Computed values

RbNiZn3F9 (space group P-6c2) by r2SCAN => magnetization M 0.1 μ_B/atom
10H-zinc sulfide, ε_biax = +1.6% in the (0001) plane by LDA => electron effective mass m* 0.16 mₑ; vs experiment: unstrained ZnS (phase not stated): electron mass 0.28 m_e (300 K)
monoclinic Ga2Al2GeO8 (space group C2/m), using the Ga2Al2SiO8 cell parameters by HSE06@PBE => calculated band-gap energy 5.5 eV
monoclinic InSc2BN4 (space group Cm), ε_biax = +0.75% in the (010) plane by RPBE (remark: doubtful: this method may have relaxed the cell to another structure than the given one) => volume 15 Å³ per atom
monoclinic WMoN2 (space group Cc), ε_biax = -2% in the (001) plane by r2SCAN => lattice parameter a 5.625 Å, lattice constant b 9.839 Å, c-axis lattice parameter 5.740 Å, crystal density 12.87 g/cm3, average nearest-neighbour interatomic distance 2.147 Å, minimum first-shell coordination distance d_min of N 2.135 Å
hexagonal-diamond germanium (space group P6_3/mmc), P = 4.5 GPa by Tersoff (force field) (remark: without LO-TO splitting) => top zone-centre optical mode 353 cm^-1; vs experiment: Ge (4-layer polytype, P63/mmc) at ambient pressure: highest zone-centre phonon 299 cm⁻¹ (powder, Raman)
α-germanium telluride (space group R3m), ε_biax = +0.8% in the (0001) plane by PBEsol (remark: without LO-TO splitting) => top zone-centre optical mode 119 cm^-1; vs experiment: unstrained GeTe (rhombohedral, R3m): highest zone-centre phonon 122 cm⁻¹ (A1 mode, Raman)
trigonal Mo4Se3Te5 (space group P3m1), +2.25% shear, axes [1-100] and [0001] by rev-vdW-DF2 (remark: doubtful: the gap is so narrow that the bands may be crossed or inverted) => calculated band-gap energy 0.1 eV
trigonal GeBrI (space group P3m1), using the SnBrI cell parameters by rev-vdW-DF2 => average nearest-neighbour interatomic distance 2.975 Å, mean distance between the germanium site and the 6 closest atoms 2.998 Å
trigonal In2AlAs3 (space group P-3m1) by PET-OMAD-S (machine-learned potential) => softest optical mode frequency at q = 0 (negative if unstable) 62.66 cm^-1
orthorhombic W2MoO9 (space group Cmmm) by PET-MAD-S 1.6 (machine-learned potential) (remark: without LO-TO splitting) => top zone-centre optical mode 925 cm^-1
monoclinic RbMg4ScAs4 (space group P2/m) by PBEsol => lattice parameter a 7.058 Å, lattice constant b 4.322 Å, c-axis lattice parameter 7.648 Å, crystal density 3.753 g/cm3, average nearest-neighbour interatomic distance 2.686 Å, lattice angle β of the conventional cell 90.58 degrees